{"formula": "orthorhombic FeCaO3", "xc": "r²SCAN+U", "largest atomic moment [μB]": 3.65, "magnetisation [T]": 0.87, "size of the spin polarisation at Fermi level [%]": 100, "lead of parallel spins over the best other order [meV per magnetic atom]": 14, "experimental value": "ordered moment = 3.5 μB (for Fe, the larger of two Fe moments, in a spiral model, at 15 K, by neutron diffraction, on a powder)"}
{"formula": "ReMgN2", "sg": "P6_3/mmc", "xc": "r²SCAN", "largest atomic moment [μB]": 0.28, "magnetisation [T]": 0.00, "size of the spin polarisation at Fermi level [%]": 0.00, "lead of parallel spins over the best other order [meV per magnetic atom]": -5}
{"formula": "In2CuSbF14", "sg": "P-1", "xc": "HSE06+D3", "largest atomic moment [μB]": 1.28, "magnetisation [T]": 0.00, "lead of parallel spins over the best other order [meV per magnetic atom]": -135}
{"formula": "InNi7Ag23KF48", "sg": "P1", "xc": "r²SCAN+U", "largest atomic moment [μB]": 1.69, "lead of parallel spins over the best other order [meV per magnetic atom]": -45}